Computed values

* CuNb5 in Cmmm, orthorhombic, same cell size and shape as V5Cu: r2SCAN (remark: without LO-TO splitting) highest phonon wavenumber at q = 0 (without LO–TO splitting) 350 cm⁻¹
* MgPb4S5 in R-3m, rhombohedral: PET-MAD-S 1.6 (machine-learned potential) lowest ω_opt(Γ) (< 0 if imaginary) 32.16 cm⁻¹
* ZrGeO4 in Cmmm: r2SCAN (remark: without LO-TO splitting) highest phonon wavenumber at q = 0 (without LO–TO splitting) 805 cm⁻¹; vs experiment: ZrGeO4 (I41/a): highest zone-centre phonon 802 cm⁻¹ (powder, Raman spectroscopy)
* Na3TeH in Pm-3m, cubic: r2SCAN (remark: without LO-TO splitting) highest phonon wavenumber at q = 0 (without LO–TO splitting) 742 cm⁻¹
* Ru2GaAl in Fm-3m: PBEsol elastic stiffness coefficient c44 135.4 GPa, Poisson's ratio (Voigt–Reuss–Hill average) 0.289, longitudinal sound velocity v_l (polycrystalline) 6.327 km/s, speed of sound (shear waves, polycrystal) 3.447 km/s, Debye temperature from elastic wave velocities 483.5 K
* TiNa2TeO6 in R3, rhombohedral, (0001) in-plane biaxial strain of -0.8%: HSE06 lowest ω_opt(Γ) (< 0 if imaginary) 160.2 cm⁻¹
* NiPt2Te6 in R-3: PBEsol bulk modulus B 66 GPa
* ordered Ta0.5Nb0.5W in F-43m, cubic: PBEsol Poisson's ratio (Voigt–Reuss–Hill average) 0.352, longitudinal sound velocity v_l (polycrystalline) 4.803 km/s, speed of sound (shear waves, polycrystal) 2.297 km/s, Debye temperature from elastic wave velocities 302.3 K
* MoYN3 in Ama2, orthorhombic, (010) in-plane biaxial strain of -1.5%: r2SCAN static ε_r 22.6
* MgTiPdIn in F-43m: LDA mean atomic volume 16.7 A^3/atom
* AlBN2 in P-4m2, tetragonal: PET-MAD-S 1.6 (machine-learned potential) mean atomic volume 8.0 A^3/atom
* InSc5N6 in P-3m1, trigonal: LAK CBM effective mass 0.42 mₑ
* NbTiB4 in Pmma, orthorhombic, m/n superlattice, m = 2, n = 2: r2SCAN volumetric mass density 5.728 g/cm3, average nearest-neighbor distance ⟨d_NN⟩ 1.971 Å, lattice constant a 3.070 Å, cell parameter along the b axis 3.272 Å, c-axis length 10.62 Å, mean bond length at the Ti site for 12-fold coordination 2.400 Å
* Sn2Pb2Se2STe in Cm, monoclinic, (001) in-plane biaxial strain of +1%: PET-OMat-S (machine-learned potential) mean atomic volume 29.8 A^3/atom
* Cd3HgS2Se2 in R3m, rhombohedral: DSH calculated electronic band gap 1.40 eV
* Ga5PAs4 in I-4: PBEsol hole effective mass (harmonic mean over directions) 0.100 mₑ, G_VRH 45.12 GPa, VRH-averaged elastic modulus E 112.1 GPa, elastic stiffness coefficient c11 123.7 GPa, elastic stiffness coefficient c12 41.98 GPa